With PET-OMAD-S (machine-learned potential), we obtain for tungsten ruthenium silicide (WRu2Si) [P4/mmm] a cell volume per atom of 13 Å³/atom.
With r2SCAN+SOC, we obtain for AgScSeTe [R-3m] (0.5 GPa) a cell volume per atom of 25 Å³/atom.
Calculations on yttrium zinc antimonide (YZn5Sb) [P4/mmm] with DFT (r2SCAN) yield a cell volume per atom of 20 Å³/atom.
With hybrid DFT (HSE06), we obtain for CZTS [I-4] a cell volume per atom of 20 Å³/atom. When it is measured, the volume is 20.02 Å³/atom (293 K, diffraction).